Computed values

Calculations on RbAgH2Br4 (space group I222) with r2SCAN meta-GGA yield a volume of 28.0 Å³/atom.
With r2SCAN meta-GGA, we obtain for TaTiCu₃Ga (space group No. 38) a volume of 14.1 Å³/atom.
Calculations on NbVO₄ (space group No. 26) with r2SCAN meta-GGA yield a volume of 12.2 Å³/atom.
With r2SCAN meta-GGA, we obtain for MgMnF₄ (space group No. 15) a volume of 11.4 Å³/atom.
With DFT (PBEsol), we obtain for AlB₇Sb₈ (space group No. 44) a volume of 20.3 Å³/atom.
Calculations on In3BNP3 (space group Cm) with r2SCAN meta-GGA yield a volume of 18.8 Å³/atom.
With PET-OMAD-S (machine-learned potential), we obtain for Ti₄Nb₂CN₅ (space group No. 12) a volume of 9.8 Å³/atom.
With MACE-MPA-0 (machine-learned potential), we obtain for ordered SrHf₀.₅Zr₀.₅O₃ (space group No. 87) a volume of 14.2 Å³/atom.
With DFT (PBEsol), we obtain for Sc4PAsBi2 (space group Imma) a volume of 22.5 Å³/atom.
With r²SCAN+rVV10, we obtain for NiO2 (space group P63mc) a volume of 9.6 Å³/atom.
With MACE-MPA-0 (machine-learned potential), we obtain for Fe4Co2SiGe (space group P-4m2) a volume of 11.5 Å³/atom.
With HSE06 hybrid DFT, we obtain for VNi3 (space group P63/mmc) a volume of 10.8 Å³/atom. Experimentally, VNi3 (I4/mmm) has a volume of 11.14 Å³/atom (diffraction).
Calculations on ZnSnO₃ (space group No. 62) with MACE-MPA-0 (machine-learned potential) yield a volume of 11.5 Å³/atom.
With r2SCAN meta-GGA, we obtain for ScNi₃PtAu (space group No. 160) a volume of 13.9 Å³/atom.
Calculations on HfNbCSn (space group No. 164) with DFT (PBEsol) yield a volume of 16.2 Å³/atom.
Calculations on ordered In₀.₅Ga₀.₂₅Al₀.₂₅P₀.₅As₀.₅ (space group No. 5) with SevenNet-0 (machine-learned potential) yield a volume of 24.7 Å³/atom.